Calculated properties

[LAK] rhombohedral Ge2SSe [R3m], neutral S vacancy defect, 28-atom supercell: calculated max. energy gap near E_F = 0.212 eV, calculated ε(lowest unoccupied) − ε(highest occupied) = 0.000 eV; vs experimental value: undoped Ge2SSe (alloy, Pnma): band gap = 1.28 eV (optical absorption)
[optB88-vdW] monoclinic ScInO3 [C2/m], (001) face, 6.6 Å slab (remark: doubtful: it includes the strain energy of another functional's geometry): surface energy = 0.9 J/m2
[DFT-PBEsol] rhombohedral AgCo [R-3m]: net magnetic moment μ = 0.9 Bohr magnetons per atom
[DFT-HSE06] Sb2SSeTe, neutral Se vacancy in a sheet, 35-atom cell (remark: doubtful): electron affinity (EA) = 4.9 eV
[DFT-PBE] hexagonal Ni3Hf [P63/mmc], (0001) face, 6.4 Å slab (remark: doubtful): near-Fermi-level density of states (DOS, window half-width ≈ 0.2 eV) = 0.769 states/eV per atom
[DFT-PBE] monoclinic MoWGe2Si2 [C2/m], (100) face, 8.1 Å slab: average nearest-neighbour interatomic distance = 2.598 Å, height difference between the highest and lowest nuclei in the film = 6.922 Å, minimum interatomic distance = 2.529 Å
[DFT-PBE] rock-salt CsCl [Fm-3m], (110) surface, 7.5 Å film: surface energy = 0.2 J/m2
[r2SCAN+rVV10] orthorhombic Sn3MgO4 [Pmm2], two-dimensional structure, layer number N = 1 (remark: doubtful): electron affinity (EA) = 2.7 eV
[HSE06@PBE] KMgAs [P63mc], (11-20) surface, 6.7 Å film: E_vac − E_VBM = 4.2 eV
[DFT (LDA)] cubic Al12Mo [Im-3], (001) face, 3.8 Å slab (remark: doubtful: it includes the strain energy of another functional's geometry): surface energy = 1.5 J/m2
[DFT-PBEsol] W2ReO9 [Cmmm], Cl substituting for O (site 1 of 4), 1 in 18 (remark: doubtful): near-Fermi-level density of states (DOS, window half-width ≈ 0.4 eV) = 0.233 states/eV per atom
[PET-MAD-S 1.6+D3(BJ) (machine-learned potential)] rhombohedral InSbSeTe2 [R3m]: softest optical mode frequency at q = 0 (negative if unstable) = 44.05 cm⁻¹
[DFT-PBEsol] PbMg, thin film exposing the (100) face, thickness ≈ 11 Å, indices referred to the ordered cell, In substituted for the outermost Mg: vacuum work function = 4.0 eV
[DFT-r2SCAN] vacancy-ordered double perovskite cesium hexabromoplatinate, (110) face, 15.6 Å slab: surface energy = 0.1 J/m2
[DFT-PBEsol] Hf3SiO8 [Cmmm]: cell length a = 6.591 Å, b-axis lattice constant = 6.605 Å, c-axis lattice parameter = 6.190 Å, density = 8.523 g cm⁻³, average nearest-neighbour interatomic distance = 1.919 Å, minimum interatomic distance = 1.826 Å
[DFT-PBEsol] K3TaSb2O9 [P-3m1], neutral O vacancy (next to 1 Sb and 1 Ta), 30-atom cell: calculated max. energy gap near E_F = 0.753 eV, calculated ε(lowest unoccupied) − ε(highest occupied) = 0.753 eV